DFT results

Q: What does r2SCAN give for Yb5Co4Si14 (P21/c)?
A: The net magnetic moment is 0.00 μB per atom.

Task: estimate the r2SCAN+U result for trigonal Ba₂YCu₂F₁₁ (P3₂, No. 145).
Answer: net magnetic moment 0.00 μB per atom

Q: What does r2SCAN give for rhombohedral Li₄MnNp₃Se₈ (R-3m, No. 166)?
A: The net magnetic moment is 0.00 μB per atom.

Task: estimate the r2SCAN result for tetragonal BaMgIrGa₂ (P4/mmm, No. 123).
Answer: net magnetic moment 0.09 μB per atom

Task: estimate the r2SCAN result for tetragonal Y₂FePdC (P4/mmm, No. 123).
Answer: net magnetic moment 0.00 μB per atom

Q: What does r2SCAN give for RbFeRuAs2 (I-4m2)?
A: The net magnetic moment is 0.00 μB per atom.

Q: What does r2SCAN give for tetragonal Pa₂N₂Po (I4/mmm, No. 139)?
A: The net magnetic moment is 0.40 μB per atom.

Task: estimate the r2SCAN result for orthorhombic Hf₅ZrFe₆ (Cmmm, No. 65).
Answer: net magnetic moment 0.00 μB per atom

Task: estimate the r2SCAN+rVV10 result for SrFeZnP (P4/nmm).
Answer: net magnetic moment 0.00 μB per atom

Task: estimate the r2SCAN+U result for triclinic SrIn₂UBr₈ (P-1, No. 2).
Answer: net magnetic moment 0.17 μB per atom

Q: What does r2SCAN+U give for Ag2NiGaF8 (P2/m)?
A: The net magnetic moment is 0.25 μB per atom.

Task: estimate the r2SCAN result for orthorhombic Sc₅Zr (Amm2, No. 38).
Answer: net magnetic moment 0.04 μB per atom

Task: estimate the r2SCAN result for Ca2FeIr2 (Immm).
Answer: net magnetic moment 0.00 μB per atom

Q: What does r2SCAN give for La2MnIr3Si4 (P-4m2)?
A: The net magnetic moment is 0.00 μB per atom.

Q: What does r2SCAN give for cubic ScNiRhGa (F-43m, No. 216)?
A: The net magnetic moment is 0.16 μB per atom.

Task: estimate the r2SCAN result for trigonal La₁₄Co₃Au₆ (P3m1, No. 156).
Answer: net magnetic moment 0.01 μB per atom

Q: What does r2SCAN give for monoclinic NiPd₆Pt₂ (C2/m, No. 12)?
A: The net magnetic moment is 0.40 μB per atom.

Task: estimate the r2SCAN result for monoclinic TiNb₂Te₄ (C2/m, No. 12).
Answer: net magnetic moment 0.19 μB per atom

Q: What does r2SCAN give for cubic Sc₁₂Co₆Te (Im-3, No. 204)?
A: The net magnetic moment is 0.06 μB per atom.

Q: What does r2SCAN give for tetragonal Fe₃Rh₄ (I4/mmm, No. 139)?
A: The net magnetic moment is 1.96 μB per atom.

In experiments on Fe5B2P (I4/mcm), the net moment is 1.07 μB/atom (with about 12% of the phosphorus replaced by boron, at 2 K, by magnetometry, on a single crystal).
Q: What does r2SCAN give for tetragonal Fe₅B₂P (I4/mcm, No. 140)?
A: The net magnetic moment is 1.39 μB per atom.

Q: What does r2SCAN give for monoclinic CrFeGe₂ (P2₁, No. 4)?
A: The net magnetic moment is 1.01 μB per atom.

Q: What does r2SCAN+U give for CoFeAm2O6 (P21/c)?
A: The net magnetic moment is 0.70 μB per atom.

Task: estimate the r2SCAN result for rhombohedral Mn₄CrS₈ (R-3m, No. 166).
Answer: net magnetic moment 1.38 μB per atom